{"compound": "SrCaMnSe3", "space_group": "Cmcm", "system": "Ag substituting for Mn (AgMn), 1 out of 6", "method": "PBEsol", "remark": "not the ground state", "computed widest gap near the Fermi level [eV]": 0.565, "computed gap between filled and empty levels [eV]": 0.000}
{"compound": "CaPd3Ti4O12", "space_group": "Im-3", "method": "mBJ", "computed widest gap near the Fermi level [eV]": 1.008, "computed gap between filled and empty levels [eV]": 1.008}
{"compound": "HP2-SiS2", "space_group": "P21/c", "system": "Cr substituting for Si (site 2 of 3), 1 in 12", "method": "HSE06", "computed widest gap near the Fermi level [eV]": 1.923, "computed gap between filled and empty levels [eV]": 1.923, "net spin moment of the cell [μB]": 2, "largest spin moment on one atom [μB]": 2.184}
{"compound": "beta-silicon nitride", "space_group": "P6_3/m", "system": "Nb substituting for Si (NbSi), dopant: Nb, 4.17%", "method": "HSE06", "computed widest gap near the Fermi level [eV]": 2.048, "computed gap between filled and empty levels [eV]": 1.974, "net spin moment of the cell [μB]": 1, "measured": "undoped Si3N4 (amorphous): band gap = 5.0 eV (stoichiometric)"}
{"compound": "Mo4S3Te5", "space_group": "P1", "system": "Se substituting for S (SeS) (site 1 of 3), 1 out of 6", "method": "HSE06@PBE", "computed widest gap near the Fermi level [eV]": 0.881, "computed gap between filled and empty levels [eV]": 0.881}
{"compound": "InAlAsSb", "space_group": "P3m1", "method": "r2SCAN50", "computed widest gap near the Fermi level [eV]": 2.314, "computed gap between filled and empty levels [eV]": 2.314}
{"compound": "Cd3ZnSe3Te", "space_group": "R3m", "method": "AK13", "computed widest gap near the Fermi level [eV]": 1.935, "computed gap between filled and empty levels [eV]": 1.935}
{"compound": "Ba2MgP2", "space_group": "Ibam", "system": "neutral Li interstitial, 30-atom cell", "method": "r2SCAN+SOC", "computed widest gap near the Fermi level [eV]": 1.173, "computed gap between filled and empty levels [eV]": 0.000}
{"compound": "tetragonal palladium monoxide", "system": "N substituting for O (NO), 1 out of 16", "method": "HSE06", "computed widest gap near the Fermi level [eV]": 0.805, "computed gap between filled and empty levels [eV]": 0.000, "measured": "undoped PdO (P42/mmc): band gap = 1.0 eV"}
{"compound": "Sn4GeSi3", "space_group": "Amm2", "method": "HISS", "computed widest gap near the Fermi level [eV]": 0.773, "computed gap between filled and empty levels [eV]": 0.773}
{"compound": "In2Al2As3Sb", "space_group": "P3m1", "system": "Bi substituting for Sb (BiSb), 1 out of 4", "method": "HSE06", "computed widest gap near the Fermi level [eV]": 0.734, "computed gap between filled and empty levels [eV]": 0.734}
{"compound": "digallium triselenide", "space_group": "C2/m", "system": "neutral Se monovacancy (VSe) (site 1 of 3), periodic cell with 30 atoms", "method": "HSE06+D3(BJ)", "computed widest gap near the Fermi level [eV]": 1.537, "computed gap between filled and empty levels [eV]": 1.537, "measured": "undoped Ga2Se3 (β, Cc): band gap = 1.96 eV (300 K, indirect, electroabsorption)"}
{"compound": "BiSF", "space_group": "Pnma", "method": "HSE06+D3(BJ)", "computed widest gap near the Fermi level [eV]": 2.716, "computed gap between filled and empty levels [eV]": 2.716}
{"compound": "GaAlSb2", "space_group": "R3m", "system": "neutral Al monovacancy (VAl) (site 2 of 2), periodic cell with 32 atoms", "method": "r2SCAN", "computed widest gap near the Fermi level [eV]": 0.489, "computed gap between filled and empty levels [eV]": 0.000}
{"compound": "Ag2MnF6", "space_group": "C2/m", "method": "PBEsol", "computed widest gap near the Fermi level [eV]": 1.467, "computed gap between filled and empty levels [eV]": 1.467}
{"compound": "yttrium orthovanadate", "space_group": "C2/c", "system": "Na substituting for Y (Na_Y), 1 out of 4", "method": "B3PW91", "computed widest gap near the Fermi level [eV]": 3.712, "computed gap between filled and empty levels [eV]": 0.000, "net spin moment of the cell [μB]": 0.000, "largest spin moment on one atom [μB]": 0.166, "measured": "undoped YVO4 (I41/amd): band gap = 3.8 eV"}
{"compound": "LaYSc2O6", "space_group": "Pmn2_1", "system": "neutral Sc-on-Y antisite defect (ScY), periodic cell with 40 atoms", "method": "HISS", "computed widest gap near the Fermi level [eV]": 7.000, "computed gap between filled and empty levels [eV]": 7.000}
{"compound": "magnesium aluminum oxide", "space_group": "Cmcm", "method": "GW (G₀W₀@r2SCAN)", "computed widest gap near the Fermi level [eV]": 8.241, "computed gap between filled and empty levels [eV]": 8.241}
{"compound": "silver tricyanomethanide", "space_group": "Ima2", "method": "HSE06", "computed widest gap near the Fermi level [eV]": 4.699, "computed gap between filled and empty levels [eV]": 4.699}
{"compound": "CdZn5S5Se", "space_group": "Cm", "method": "TASK", "computed widest gap near the Fermi level [eV]": 2.958, "computed gap between filled and empty levels [eV]": 2.958}
{"compound": "2H-tungsten telluride", "system": "Ir substituting for W (IrW), 1 out of 8", "method": "r2SCAN+rVV10", "computed widest gap near the Fermi level [eV]": 0.212, "computed gap between filled and empty levels [eV]": 0.000, "measured": "WTe2 (6-layer polytype, Pmn21): band gap = 0.03 eV (film, doped, 2 layers, 10 K, ARPES)"}
{"compound": "Mo2S3Se", "space_group": "P-6m2", "method": "RS-DDH", "computed widest gap near the Fermi level [eV]": 1.193, "computed gap between filled and empty levels [eV]": 1.193, "measured": "Mo2S3Se (alloy, P63/mmc): optical gap = 1.79 eV (1 layer, photoluminescence)"}
{"compound": "In5Ga2P4As3", "space_group": "Cm", "system": "neutral As monovacancy (VAs) (site 3 of 3), periodic cell with 42 atoms", "method": "revPBE0", "remark": "doubtful", "computed widest gap near the Fermi level [eV]": 0.270, "computed gap between filled and empty levels [eV]": 0.000, "net spin moment of the cell [μB]": 0.500, "largest spin moment on one atom [μB]": 0.081}
{"compound": "Cs2PdS2", "space_group": "Cmc21", "system": "Pt substituting for Pd, 25% Pt", "method": "HSE06", "computed widest gap near the Fermi level [eV]": 2.065, "computed gap between filled and empty levels [eV]": 2.065}
{"compound": "VWMoMn", "space_group": "F-43m", "system": "Nb substituting for V, 1 in 8", "method": "PBE0", "computed widest gap near the Fermi level [eV]": 0.625, "computed gap between filled and empty levels [eV]": 0.625}
{"compound": "Cd2STe", "space_group": "P3m1", "system": "Sb substituting for S (SbS) (site 2 of 3), 1 out of 9", "method": "PBEsol", "computed widest gap near the Fermi level [eV]": 0.285, "computed gap between filled and empty levels [eV]": 0.000}
{"compound": "Mg3Cd5Se8", "space_group": "Pm", "system": "As substituting for Se (AsSe) (site 6 of 6), 1 out of 16", "method": "HSE06", "remark": "doubtful", "computed widest gap near the Fermi level [eV]": 1.051}
{"compound": "Hf3GeO8", "space_group": "I-42m", "system": "Ga substituting for Ge (GaGe), 1 out of 4", "method": "r2SCAN", "computed widest gap near the Fermi level [eV]": 5.218, "computed gap between filled and empty levels [eV]": 0.000}
{"compound": "cubic double perovskite strontium aluminum niobate", "system": "Be substituting for Al (BeAl), 1 out of 4", "method": "r2SCAN+rVV10", "computed widest gap near the Fermi level [eV]": 3.535, "computed gap between filled and empty levels [eV]": 0.000}
{"compound": "ilmenite-type zinc metagermanate", "system": "Nb substituting for Ge (NbGe), dopant: Nb, 25%", "method": "HSE06", "computed widest gap near the Fermi level [eV]": 3.153, "computed gap between filled and empty levels [eV]": 0.568, "net spin moment of the cell [μB]": 1, "largest spin moment on one atom [μB]": 0.541}
{"compound": "beryllia", "space_group": "Pm-3n", "system": "neutral O self-interstitial (O_i), periodic cell with 48 atoms", "method": "HSE12", "computed widest gap near the Fermi level [eV]": 7.606, "computed gap between filled and empty levels [eV]": 7.606, "measured": "undoped BeO (P63mc): band gap = 10.6 eV"}
{"compound": "CdGa2Se2Te2", "space_group": "C2", "system": "neutral Te-on-Se antisite defect (TeSe), periodic cell with 35 atoms", "method": "HSE06", "computed widest gap near the Fermi level [eV]": 1.979, "computed gap between filled and empty levels [eV]": 1.979}